Calculated properties

At the DFT (r2SCAN) level, a neutral Sn vacancy (6-fold site) in Sn4As3 (R-3m) (28-atom cell) shows an electronic DOS in a window of about ±0.4 eV centered on the Fermi energy of 0.328 states/eV per atom. According to PW91, the (111) surface of Pt (Fm-3m) (6.9 Å film) has an electronic DOS in a window of about ±0.2 eV centered on the Fermi energy of 2.213 states/eV per atom. According to PBE+D3(BJ), a neutral native N interstitial in LiNO3 (R-3c) (30-atom simulation cell) has a total magnetization of the cell of 1 Bohr magnetons and a maximum atom-resolved spin moment of 0.317 Bohr magnetons. At the DFT (PBEsol) level, a (100) surface slab of FeAs2 (thickness t ≈ 10 Å) shows a lattice parameter a of 2.841 Å, a b of 5.906 Å, a nearest-neighbor distance averaged over all atoms of 2.283 Å and a geometric thickness (center to center of the outermost atoms) of 9.779 Å. According to WC, a PdBi(11-20) slab (P63/mmc) (8.5 Å slab) (remark: doubtful) has an electronic DOS in a window of about ±0.2 eV centered on the Fermi energy of 0.570 states/eV per atom. At the PBE+D3(BJ) level, neutral As on the In site (site 6 of 6) in ordered InP0.5As0.5 (Pm) (vs. pure elements, 24 atoms/cell) (remark: doubtful: it includes the strain energy of another functional's geometry) shows a formation energy E_f of 1.56 eV. According to DFT (r2SCAN), α-AlF3 (R-3c) has a lattice parameter a of 4.874 Å and a unit cell dimension c of 12.48 Å. In experiments on it, a = 4.925, c = 12.448 Å (diffraction). At the WC level, ordered In0.75Ga0.25Sb (P-43m) shows a calculated band gap of 0.00 eV. At the DFT (PBEsol) level, a C40 TaGe2(0001) slab (4.5 Å slab) shows a vacuum work function of 4.40 eV. According to vdW-DF-cx, the (11-20) surface of GaBNSb (P3m1) (3.4 Å film) (remark: doubtful: it includes the strain energy of another functional's geometry) has a surface energy per unit area of 0.36 J/m2. According to DFT (PBE), an Al3Cu2Ir(1 0 0) slab (Cmmm) (8.4 Å slab) has an electronic DOS in a window of about ±0.2 eV centered on the Fermi energy of 0.271 states/eV per atom. According to DFT (r2SCAN), CdGeP2 chalcopyrite has a formation energy of -0.16 eV atom⁻¹. In experiments on it, the formation enthalpy is -97.2 kJ/mol, or -0.252 eV/atom. According to DFT (r2SCAN), the (11-20) surface of FeCo2 (P-6m2) (6.1 Å film) has an electronic DOS in a window of about ±0.2 eV centered on the Fermi energy of 0.748 states/eV per atom, a spin polarization near the Fermi level of -66.04 % and a maximum atom-resolved spin moment of 3.066 Bohr magnetons. According to PBE+D3(BJ), MoSSe (P-3m1) has a cell volume per atom of 18.4 A^3/atom. At the r²SCAN+D3(BJ) level, an isolated sheet of ordered MoS0.5Se1.5 (Pmn21) (1 ML) shows a formation energy of -0.74 eV atom⁻¹. According to DFT-LDA, a Mo-for-Ta substitution in NbTaTiC3 (I4mm) (1-in-5 replacement) has a lattice parameter a of 3.094 Å, a unit cell dimension c of 13.10 Å, a mean dopant-site bond length (CN = 6) of 2.189 Å and a relative change in volume per atom of -0.555 %. According to DFT (PBE), a rock-salt ZrC(0 0 1) slab (Fm-3m) (9.4 Å slab) has a surface energy per unit area of 1.62 J/m2. Measurements on ZrC (Fm-3m) find a mean surface energy of 0.9 J/m². According to DFT (PBEsol), a Fe-for-Ge substitution in rutile GeO2 (P42/mnm) (1-in-8 replacement) has a substitution energy E_sub of 1.80 eV. According to DFT (PBE), ScLuP2 (P4/mmm) has a cell volume per atom of 19.9 A^3/atom. At the SevenNet-0 (machine-learned potential) level, a B1 ZnO(0 0 1) slab (4.3 Å slab) shows a surface energy per unit area of 0.56 J/m2. According to LAK, a NaNO2(1 0 0) slab (Imm2) (5.3 Å slab) has a calculated direct gap Eg,dir of 2.863 eV. In experiments on bulk NaNO2 (Imm2), the optical gap is 3.14 eV (293.15 K, optical absorption edge). According to DFT-LDA, a neutral vacancy on the Mo sublattice in MoNbS4 (P-6m2) (24-atom simulation cell) has an electronic DOS in a window of about ±0.4 eV centered on the Fermi energy of 0.721 states/eV per atom. According to DFT (PBE), an Al2NP(11-20) slab (P3m1) (5.2 Å slab) has a surface energy per unit area of 0.67 J/m2. According to DFT (PBE), ordered GaAs0.75P0.25 (P-43m) has a speed of sound (shear waves, polycrystal) of 2.989 km/s and a ΘD (elastic) of 346.6 K. At the DFT (r2SCAN) level, a neutral native In interstitial in AlIn5P4As2 (P3m1) (36-atom simulation cell) shows a calculated largest energy gap near the Fermi level of 0.579 eV and a calculated energy of the lowest unoccupied state relative to the highest occupied state of 0.000 eV. At the DFT (PBE) level, neutral Pb on the S site (site 1 of 2) in PbBaS2O8 (Pmc21) (24-atom simulation cell) (remark: doubtful: the cell, or its vacuum, may be too small for this result) shows a calculated largest energy gap near the Fermi level of 1.062 eV and a calculated energy of the lowest unoccupied state relative to the highest occupied state of 1.062 eV. According to PET-OMat-S (machine-learned potential), neutral Mg on the Zn site in ZnMg2O3 (Pmmm) (vs. pure elements, 48 atoms/cell) has a formation energy E_f of -2.81 eV. At the MACE-MPA-0 (machine-learned potential) level, rhombohedral KNbO3 (R3m) shows a cell volume per atom of 13.7 A^3/atom. Experimentally, KNbO3 (P4mm) has a volume of 12.98 Å³/atom (diffraction). At the DFT (PBE) level, a Sb-for-Bi substitution (next to 2 Li and 9 Na) in ordered Na1.5Li1.5Bi (P-6m2) (1-in-6 replacement) shows a substitution energy E_sub of -0.30 eV. According to EAM (force field), NiPdCoFe3 (Amm2) (remark: without LO-TO splitting) has a top zone-centre optical mode of 269 cm^-1. According to PBE+D3(BJ), NaLi5CdBr8 (Immm) has an electron effective mass of 0.37 m₀. According to DFT (PBE), a FeCo(0 0 1) slab (Imma) (4.0 Å slab) (remark: doubtful: it includes the strain energy of another functional's geometry) has a surface energy per unit area of 2.44 J/m2.